DFT results

According to r²SCAN+rVV10, CaScSb (P4/nmm) has a volume of 27.0 Å³/atom. According to r²SCAN, Zr3AsN3 (C2/m) has a shear modulus of 77 GPa and a Young's modulus of 199 GPa. According to r²SCAN, Mo20FeSi42 (Immm) has a net magnetic moment of 0.00 μB/atom. At the r²SCAN level, Co6GeSi (P-3m1) shows a formation energy of -0.04 eV/atom. At the a calculation of effective masses (r²SCAN on HSE06's structure, without spin-orbit coupling) level, MgBe3S4 (Pmn21) shows a holes' distance to the next band at their edge of 0.06 eV. According to r²SCAN+rVV10, actinium(III) iodide (Cmcm) has a net magnetic moment of 0.00 μB/atom. According to r²SCAN, Mn2FeAu2 (I4/mmm) has a density of 11.86 g/cm³, an energy above competing phases of 191 meV/atom, a cohesive energy of 3.68 eV/atom and a states at Fermi level of 0.52 per eV per atom. At the QSGW with the vertex level, bismuth orthosilicate (I-43d) shows a band gap by QSGW with the vertex of 6.91 eV and a least direct gap by QSGW with the vertex of 7.00 eV. In the lab, it shows an optical gap of 4.35 eV (single crystal, transmission cut-off wavelength). At the DD-r²SCANH with spin-orbit coupling level, CuAlSeS (I2_12_12_1) shows an excess of the least direct gap over the band gap by DD-r2SCANH of 0.00 eV. At the r²SCAN+rVV10 level, KAlTa4Te4 (P4/m) shows a mean surface energy of the equilibrium shape of 0.18 J/m², a share of the equilibrium shape on its main form of face of 92 %, a flatness of the equilibrium shape of 1, an elongation of the equilibrium shape of 6.5, a sphericity of the equilibrium shape of 0.61 and a formation energy of a 5 nm particle of -0.460 eV per atom. At the r²SCAN level, HfCuSi(210) surface (Pnma) shows a work function of 4.33 eV. According to r²SCAN, orthorhombic perovskite sodium metatantalate (Pnma) has a net magnetic moment of 0.00 μB/atom.